Computed values

LDA run on Ti₂N₂O (010) (Cmc2₁, no. 36), 9.0 Å thick film finished: theoretical electronic band gap = 2.04 eV
PBE run on HfZrN₂ (P3̄m1, no. 164), neutral N self-interstitial (Nᵢ), 32-atom supercell finished: DOS within ~0.4 eV of EF = 0.249 states/eV per atom
PBEsol run on LuVSe₄ (I4₁/amd, no. 141) (remark: doubtful: the gap is so narrow that the bands may be inverted) finished: hole conductivity effective mass (directional harmonic mean) = 0.771 m0
r2SCAN run on magnesium metavanadate (C2/m, no. 12) finished: theoretical electronic band gap = 3.01 eV
PBE run on body-centered tetragonal indium (001), 4.6 Å thick film finished: work function Φ = 3.85 eV; vs experiment: In (I4/mmm): work function 4.09 eV (polycrystal, photoelectric effect)
rev-vdW-DF2 run on gray As (R-3m) finished: volume per atom = 21.9 Å³ per atom; vs experiment: volume 21.53 Å³/atom (diffraction)
PBEsol run on yttrium niobate (001) (P2/c, no. 13), 7.9 Å thick film finished: mean nearest-neighbour distance = 1.924 Å, film thickness (nucleus to nucleus) = 7.188 Å, shortest interatomic distance = 1.817 Å
PBEsol run on TiTaSi₄ (P2₁/m, no. 11), Bi substitutional on Si (Bi_Si) (site 2 of 4), dopant: Bi, 12.5% finished: average distance from the impurity site to the 6 nearest atoms = 2.881 Å, ΔV_atom/V_atom = 11.80 %